HSE06 gives rhombohedral CuSbTe₂ (space group R3m) a net spin moment of 0.00 Bohr magnetons per atom.

r2SCAN, of the electrons alone, at long wavelengths gives orthorhombic Bi₄O₇ (space group Pnma) an optical birefringence of 0.213 and an index of refraction of 2.588.

GW (G₀W₀@r2SCAN) gives cubic MoSI (space group F4̄3m) (start: r²SCAN) a calculated E_gap of 1.66 eV.

r2SCAN gives orthorhombic PtCa₃ (space group Cmcm) a formation energy of -0.64 eV per atom.

r2SCAN predicts that YPtGe2 (space group Immm) has a V/N of 19.3 Å3/atom.

HSE06 predicts that orthorhombic AlCuSbI (space group Pmm2) has a net spin moment of 0.00 Bohr magnetons per atom.

a learned potential, harmonic, on a structure that the potential relaxed and DFT didn't predicts that Hg2In (space group P6222) has a lowest zone-center optical phonon frequency (MLIP, imaginary shown as negative) of -7 cm⁻¹, a maximum phonon frequency at Γ from a machine-learned interatomic potential (no NAC) of 90 cm⁻¹, a lowest cell-doubling zone-boundary phonon frequency (MLIP, imaginary modes shown as negative) of -2 cm⁻¹ and a MLIP maximum phonon frequency of 104 cm⁻¹.

r2SCAN+rVV10 gives monoclinic ThSe₂Cl₂ (space group C2/m) a V/N of 29.4 Å3/atom.

r2SCAN gives orthorhombic Na₃BO₃ (space group Pnnm) a density of 2.55 g/cm3, a decomposition energy (negative if stable) of 6 meV/atom and a cohesive energy (E_coh) of 4.70 eV per atom.

Experimentally, Ga2O3 (R-3c) has a refractive index of 2.01 (film, 269 nm, at 633 nm, spectroscopic ellipsometry). r2SCAN with independent particles and HSE06's gap, at long wavelengths predicts that alpha-Ga2O3 (space group R-3c) has an IPA birefringence Δn(0) in the static limit of 0.027 and a long-wavelength refractive index (IPA) of 1.92.

r2SCAN with spin-orbit coupling gives KHgP (space group P63/mmc) an electronic band gap (r2SCAN meta-GGA, SOC included) of 0.00 eV and a topologically nontrivial band gap (r2SCAN) of 0.00 eV.

r2SCAN+rVV10 gives tetragonal AuAcSb₂ (space group P4/nmm) a density of 9.93 g/cm3, a cohesive energy (E_coh) of 4.15 eV per atom and a N(EF) of 0.212 per eV per atom.

a learned potential, harmonic, on a structure that the potential relaxed and DFT didn't gives hexagonal Li₂Cs₃GeAs₃ (space group P6̄2m) a lowest zone-center optical phonon frequency (MLIP, imaginary shown as negative) of 58 cm⁻¹, a maximum phonon frequency at Γ from a machine-learned interatomic potential (no NAC) of 357 cm⁻¹, a lowest cell-doubling zone-boundary phonon frequency (MLIP, imaginary modes shown as negative) of 38 cm⁻¹, a largest imaginary phonon frequency from a machine-learning potential (given as negative, 0 if none) of 0 cm⁻¹, a MLIP maximum phonon frequency of 378 cm⁻¹ and a ⟨ωph⟩ (ML potential) of 152 cm⁻¹.

optB86b-vdW gives orthorhombic Zr₂HIBr₅ (space group Amm2) a density of 4.51 g/cm3, a decomposition energy (negative if stable) of 49 meV/atom and a N(EF) of 0.12 per eV per atom.

HSE06 gives tetragonal ordered InI₀.₅Br₀.₅ (space group P4/mmm) a calculated E_gap of 1.25 eV.

PBEsol, Reuss's bound at 300 K gives Ca3Mg (space group Pm-3m) a BR (300 K, PBEsol) of 20 GPa.

PBEsol, harmonic predicts that cubic AlRu₂Sb (space group Fm3̄m) (element: Sb) has a PBEsol frequency of the lowest zone-center optical mode (imaginary given as negative) of 189 cm⁻¹, a highest zone-centre vibrational frequency in PBEsol neglecting LO–TO splitting of 270 cm⁻¹, a lowest phonon frequency at cell-doubling q-points (PBEsol, negative if imaginary) of 120 cm⁻¹, a PBEsol minimum phonon frequency ω_min (negative if imaginary, otherwise set to 0) of 0 cm⁻¹, a maximum phonon frequency (PBEsol) of 336 cm⁻¹ and a PBEsol mean phonon frequency ⟨ω⟩ of 196 cm⁻¹.

HSE06 gives Tl2BrCl (space group Fm-3m) a calculated Eg^dir of 2.52 eV.

PBEsol predicts that CaY2C6 (space group C2/m) (compare: mixture) has a DFT energy gap at the PBEsol level of 0.00 eV.

r2SCAN gives TlPaO4 (space group P4/nbm) a V/N of 13.3 Å3/atom.

Experiment gives SiSe2 (Ibam) a density of 3.65 g/cm³. Experiment gives SiSe2 (phase not stated) a cohesive energy of 3.61 eV per atom (heats of formation). r2SCAN+rVV10 gives tetragonal SiSe₂ (space group I4̄2d) a density of 4.03 g/cm3, a decomposition energy (negative if stable) of -500 meV/atom and a cohesive energy (E_coh) of 3.91 eV per atom.

PBEsol gives Ti2AsSe (space group P-6m2) a formation energy of -1.07 eV per atom.

PBE predicts that tetragonal Ga₂InLu (space group P4/mmm) has a net spin moment of 0.00 Bohr magnetons per atom.

r2SCAN predicts that tetragonal SrBrCl (space group P4/nmm) has a net spin moment of 0.00 Bohr magnetons per atom.